r2SCAN+SOC predicts that SnGe5 in #156 has a calculated E_gap of 0.00 eV.
PBE gives a sheet of NbSn2SSe5 (-1% biaxial strain in its plane) a calculated E_gap of 0.00 eV.
HSE06@PBE gives Bi4PO4Cl in #12 a calculated E_gap of 0.98 eV.
PBE+rVV10L gives HfSnO4 in P-4m2 a calculated E_gap of 1.78 eV.
HSE06 gives CdZnO2 in #156 (+2% biaxial strain in the (0001) plane, other dimensions held) a calculated E_gap of 1.47 eV.
LDA (VWN) predicts that InPtZn in #74 (+2.4% uniaxial strain along [001], other dimensions held) has a calculated E_gap of 0.00 eV.
PBEsol predicts that Mg3ZnS3Se in #25 has a calculated E_gap of 2.52 eV.
PBE gives Ti3Nb3Ga2 in #25 a calculated E_gap of 0.00 eV.
WC predicts that Hf2N2S in #71 has a calculated E_gap of 1.99 eV.
HSE06 predicts that CrNbN2 in #123 has a calculated E_gap of 0.00 eV.
SCAN predicts that scandium orthotantalate in #15 has a calculated E_gap of 4.17 eV.
rev-vdW-DF2 gives 2H-germanium (+3.6% biaxial strain in the (0001) plane, other dimensions held) a calculated E_gap of 0.00 eV.
PBE predicts that CoPd in R-3m has a calculated E_gap of 0.00 eV. Measurements on Pd0.5Co0.5 (alloy) find a band gap of 0 eV (metallic, no gap).
PW91 predicts that Cu3Au-type Pt3Pb has a calculated E_gap of 0.00 eV.
HSE06 predicts that PbFCl in #216 has a calculated E_gap of 4.74 eV. As measured, PbFCl (P4/nmm) has a band gap of 5.2 eV (single crystal, reflection spectroscopy).
PBEsol predicts that CeHf3Si4 in #6 (-1% uniaxial strain along [100]) has a calculated E_gap of 0.00 eV.
PBE0 gives WMoS4 in #187 (+1% uniaxial strain along [11-20]) a calculated E_gap of 2.02 eV. In experiments on unstrained WMoS4 (alloy, P63/mmc), the band gap is 1.4 eV (photoluminescence at ambient conditions).
HSE06@PBE gives SiCO4 in #65 a calculated E_gap of 4.06 eV.
optB88-vdW predicts that Mo4S4SeTe3 in #6 has a calculated E_gap of 0.75 eV.
PBE predicts that Ag4CuInSn2 in #6 (-3% biaxial strain in the (010) plane) has a calculated E_gap of 0.00 eV.
PBEsol gives cubic bismuth tin oxide (at 3 GPa) a calculated E_gap of 2.65 eV. As measured, Bi2Sn2O7 (phase not stated) at ambient pressure has an optical gap of 2.79 eV (powder, direct-transition Tauc plot, UV-vis diffuse reflectance).
r2SCAN+rVV10 gives MoReS4 in #164 a calculated E_gap of 0.00 eV.
HSE06@PBE predicts that RbHgF3 in Pm-3m (+3% biaxial strain in the (001) plane, other dimensions held) has a calculated E_gap of 2.44 eV.
HSE06@PBE predicts that W2MoS3Se3 in #8 (-0.75% biaxial strain in the (001) plane) has a calculated E_gap of 1.32 eV.